Simulation summary

With r²SCAN+U, we obtain for triclinic Cr<sub>2</sub>MnO<sub>8</sub> (No. 2) a net moment of 0.0 μB per atom.

With DFT-r2SCAN, we obtain for tetragonal CdF<sub>6</sub>K<sub>2</sub>Pd (No. 123) a volume of 16 Å³ per atom.

Calculations on orthorhombic AlK<sub>2</sub>NaP<sub>2</sub> (No. 72) with G0W0 with the Bethe-Salpeter equation (from r²SCAN) (remark: estimated for the indirect exciton, with the direct one at 2.78 eV) yield a calculated optical gap by G0W0 and the Bethe-Salpeter equation of 2.48 eV.

Calculations on pyrite-type FeTe2 (Pa-3) with DFT-PBE yield a density of 8.35 g/cm³, an energy above competing phases of 46 meV/atom, a cohesive energy of 3.37 eV/atom and a states at Fermi level of 0.14 per eV per atom. Experiment gives FeTe2 (Pnnm) a cohesive energy of 3.02 eV per atom (atomization enthalpy at 298 K, from formation enthalpy). Experiment gives FeTe2 (frohbergite, Pnnm) a density of 8.094 g/cm³ (X-ray).

Calculations on orthorhombic B<sub>3</sub>Cr<sub>2</sub>O<sub>8</sub> (No. 24) with r²SCAN+U yield an energy of formation of -2.3 eV per atom.

Calculations on SrBe3O4 (P-62c) (no spin) with DFT-PBE yield an energy of formation of -2.7 eV per atom.

Calculations on orthorhombic AgRb<sub>2</sub>S<sub>4</sub>V (No. 70) with r²SCAN+rVV10 yield a volume of 27 Å³ per atom. In experiments on it, the volume is 28.16 Å³/atom (diffraction).

With DFT-PBE, we obtain for trigonal B<sub>4</sub>ClZr<sub>5</sub> (No. 156) a volume of 16 Å³ per atom.

Calculations on tetragonal YbOCl (ytterbium oxychloride) (No. 129) with r²SCAN+rVV10 yield a calculated least direct gap of 0.62 eV.

Calculations on trigonal Cs<sub>2</sub>F<sub>6</sub>Pb (No. 164) with DFT-HSE06 yield a calculated band gap of 5.8 eV.

Calculations on tetragonal IrO<sub>4</sub>Os (No. 109) with DFT-PBEsol yield an energy of formation of -1.0 eV per atom.

With DFT-HSE06, we obtain for PbBi2Se4 (R-3m) a calculated band gap of 0.9 eV. Experimentally, it has a band gap of 0.32 eV.

With DFT-r2SCAN, we obtain for orthorhombic ordered ScIn<sub>0.5</sub>Ga<sub>0.5</sub> (No. 63) an energy of formation of -0.5 eV per atom.

With r²SCAN+rVV10, we obtain for hexagonal InSeI (indium selenoiodide) (No. 186) an energy above competing phases of 28 meV/atom.

Calculations on CuRhS2 (P3m1) with DFT-r2SCAN yield a calculated band gap of 0.1 eV.

Calculations on triclinic Co<sub>3</sub>Mn<sub>3</sub>O<sub>12</sub>W<sub>2</sub> (No. 1) with r²SCAN+U yield a density of 6.72 g/cm³ and an energy above competing phases of 34 meV/atom.

Calculations on tetragonal F<sub>6</sub>TaTl (No. 132) with DFT-HSE06 yield a calculated band gap of 6.1 eV.

With DFT-r2SCAN, we obtain for monoclinic BrCl<sub>2</sub>La<sub>2</sub> (No. 12) a volume of 34 Å³ per atom.

Calculations on orthorhombic Br<sub>5</sub>LaNbSe<sub>2</sub> (No. 22) with r²SCAN+D4 yield a density of 4.25 g/cm³ and an energy above competing phases of 74 meV/atom.

With DFT-r2SCAN, we obtain for hexagonal HoMgPd (No. 189) an energy of formation of -0.7 eV per atom.

Calculations on monoclinic AlO<sub>4</sub>W (No. 12) with r²SCANh yield a largest atomic moment of 0.35 μB, a magnetisation of 0.00 T and a lead of parallel spins over the best other order of -13.7 meV per magnetic atom.

Calculations on orthorhombic MnO<sub>3</sub>Tl (No. 62) with DFT-r2SCAN yield a volume of 11 Å³ per atom.

With DFT-r2SCAN, we obtain for orthorhombic AsHfMn (No. 62) a net moment of 0.0 μB per atom.

With r²SCAN+U fit to orders, Monte Carlo, we obtain for triclinic MgO<sub>6</sub>ScV<sub>2</sub> (No. 1) a Curie temperature by the fit to orders of 95 K.

With DFT-r2SCAN, we obtain for tetragonal NbAs (niobium arsenide) (No. 109) a bulk modulus of 172 GPa. In experiments on it, the bulk modulus is 179.6 GPa (tetragonal, powder, 300 K, high-pressure XRD).

With DFT-r2SCAN, we obtain for tetragonal H<sub>2</sub>NiO<sub>3</sub>Sr<sub>3</sub> (No. 123) a density of 5.20 g/cm³, an energy above competing phases of 20 meV/atom and a cohesive energy of 4.57 eV/atom.

With DFT-PBE, we obtain for CsSmMnSe3 (Cmcm) a volume of 32 Å³ per atom. In experiments on CsSmMnSe3 (Cmcm), the volume is 31.32 Å³/atom (153 K, diffraction).

With DFT-r2SCAN, we obtain for ThTaON2 (Pnma) a volume of 13 Å³ per atom.

With DFT-PBE, we obtain for rhombohedral ordered Na<sub>0.8</sub>Li<sub>0.2</sub>F (No. 166) a density of 2.67 g/cm³, an energy above competing phases of 27 meV/atom and a cohesive energy of 3.91 eV/atom.

Calculations on Cs2BaSnF6 (R3) with DFT-HSE06 yield a calculated band gap of 5.4 eV.

With DFT-r2SCAN, we obtain for K2BaPo2 (P-3m1) an energy of formation of -1.4 eV per atom.

Calculations on open-framework Si (Si24) (Cmcm) with DFT-HSE06 yield a calculated band gap of 1.0 eV. When it is measured, the band gap is 1.29 eV (powder, optical absorption edge).